{"compound": "CuInGeTe₄", "space_group": "I4̄, #82", "method": "derived from HSE06, and from the study of doping limits (r²SCAN+rVV10, against HSE06's band edges)", "span between the two doping limits [eV]": 0.37}
{"compound": "Pr2Tb2ScSi4", "space_group": "P21/c", "method": "r2SCAN", "density [g/cm³]": 5.88, "states at Fermi level [per eV per atom]": 0.697}
{"compound": "SrLaCuS3", "space_group": "Pnma", "method": "HSE06", "calculated band gap [eV]": 2.4, "experimental value": "SrLaCuS3 (alloy, Pnma): band gap = 1.86 eV (diffuse reflectance)"}
{"compound": "YB₆", "space_group": "Pm3̄m, #221", "system": "(100) slab, sites: 2", "method": "RPA, on RPBE's structures", "adsorption energy of CO in the RPA [eV]": -2.15}
{"compound": "SrCa₃Cu", "space_group": "P2₁/m, #11", "method": "r2SCAN", "net moment [μB per atom]": 0.0}
{"compound": "NaIr₂O₆", "space_group": "P3̄1m, #162", "method": "r2SCAN", "calculated band gap [eV]": 0.0}
{"compound": "NiCu8", "space_group": "I4/mmm", "system": "(100) surface, no spin", "method": "r2SCAN", "work function [eV]": 4.5}
{"compound": "Y2CdTe", "space_group": "Cmcm", "method": "r2SCAN", "remark": "the magnetic order is undecided", "largest atomic moment [μB]": 0.06, "magnetisation [T]": 0.02, "size of the spin polarisation at Fermi level [%]": 5}
{"compound": "Bi₃SnS₆", "space_group": "Cmc2₁, #36", "system": "(130) slab", "method": "r²SCAN+rVV10", "work function [eV]": 5.0}
{"compound": "Mn₅GeB₂", "space_group": "I4/mcm, #140", "method": "r2SCAN", "calculated band gap [eV]": 0.0}
{"compound": "Cu₂HgSiSe₃S", "space_group": "Pmn2₁, #31", "method": "r2SCAN", "bulk modulus [GPa]": 68}
{"compound": "Ca₅Ga₆O₁₄", "space_group": "Cmc2₁, #36", "system": "Coᵢ", "method": "the study of a defect (r²SCAN, against HSE06's band edges)", "defect's formation energy in mid-gap, under the growth that favours it [eV]": 1.51, "interstitial's formation energy in mid-gap, from its element [eV]": 1.51}